First-principles data

PBEsol run on FeMnCdPb (P4mm) finished: net magnetization = 1.50 Bohr magnetons per atom
PBEsol run on rutile TaO2 (P4_2/mnm) finished: formation energy per atom = -2.68 eV/atom
CHGNet 0.3.0 (machine-learned potential) run on merenskyite (PdTe2), +3.6% biaxial strain in the (0001) plane finished: softest optical mode frequency at q = 0 (negative if unstable) = 49.92 cm⁻¹
PBEsol run on calcite-type VBO3 (R-3c), +1.2% biaxial strain in the (0001) plane finished: net magnetization = 0.40 Bohr magnetons per atom [measured: unstrained VBO3 (R-3c): saturation moment per atom = 0.362 μB (single crystal, static magnetisation)]
PW91 run on CoPdSi2 (P2_1), +1.2% uniaxial strain along [100] finished: density of electronic states g(E) within roughly 0.2 eV on either side of the Fermi level = 0.422 states/eV per atom
PBE run on ordered Hf0.5Zr0.5O2 (P-4m2), +0.8% biaxial strain in the (110) plane finished: V/N = 11.6 Å^3/atom
PBEsol run on ZrMoCo4 (F-43m) finished: formation energy per atom = -0.13 eV/atom
PBE run on Zr2PtNiSi4 (Pm), +2% biaxial strain in the (001) plane finished: a-axis length = 5.413 Å, lattice constant b = 4.055 Å, lattice parameter c = 5.672 Å, volumetric mass density = 7.318 g cm⁻³, average nearest-neighbor distance = 2.540 Å, d_min(Ni–first shell) = 2.416 Å
SevenNet-l3i5 (machine-learned potential) run on ordered Mn3Al0.5In0.5 (Pm-3) finished: V/N = 12.5 Å^3/atom
PBEsol run on BaSr2Zr3O9 (P4/mmm) finished: formation energy per atom = -3.38 eV/atom
PBE run on ordered Si0.5Ge0.5 (I-4m2), on the lattice of SiSn finished: density of electronic states g(E) within roughly 0.2 eV on either side of the Fermi level = 0.487 states/eV per atom
PBEsol run on WFe (Cmmm) finished: net magnetization = 0.00 Bohr magnetons per atom
r2SCAN run on Hf2TiMoSi4 (Pmmm), at 8 GPa finished: V/N = 15.0 Å^3/atom
PBEsol run on MnPtAgGe (F-43m), on the lattice of MnCoAgGe finished: net magnetization = 0.98 Bohr magnetons per atom
HSE06 run on GaAl2N3 (P6_3mc), +1.8% shear strain between [1-100] and [0001] finished: calculated band-gap energy = 4.32 eV [measured: GaAl2N3 (alloy, P63mc): band gap = 4.87 eV (film, optical transmittance and reflectance)]
r2SCAN run on CrN (I4/mmm), +2.4% biaxial strain in the (001) plane, other dimensions held finished: largest local spin magnetic moment μ_spin = 2.570 Bohr magnetons [measured: unstrained CrN (phase not stated): ordered moment = 2.4 μB (for Cr, 77 K)]
PBE run on In2SbAs (P-4m2) finished: V/N = 32.8 Å^3/atom
PBE+D3(BJ) run on TiPtS2Se2 (P2/m) finished: K_0 = 42 GPa
HSE06 run on AlPS4, 2D sheet finished: calculated smallest valence-to-conduction band gap at the same k-point = 3.328 eV
PBEsol run on beta-AlCo finished: stiffness matrix element C44 = 152.9 GPa, ν_H = 0.249, polycrystalline longitudinal sound velocity = 7.477 km/s, polycrystalline transverse sound velocity = 4.322 km/s, θ_D from elastic constants = 635.9 K [measured: Debye temperature = 630 K (calorimetric, adiabatic low-temperature calorimetry)]
PBE run on Co3Ni2Si10 (C2/m) finished: d_min(Ni–first shell) = 2.329 Å, d_max from Ni to its first coordination shell = 2.360 Å
PBEsol run on ZrPbS (P4/nmm), -3% biaxial strain in the (001) plane finished: out-of-plane strain ε_⊥ for the (001) orientation = 1.386 %
r2SCAN+rVV10 run on alpha-MoGe2, +1% uniaxial strain along [001] finished: density of electronic states g(E) within roughly 0.4 eV on either side of the Fermi level = 0.127 states/eV per atom
PBEsol run on ordered Sn0.2Si0.8C (R3m), +3% biaxial strain in the (0001) plane, other dimensions held finished: calculated smallest valence-to-conduction band gap at the same k-point = 2.501 eV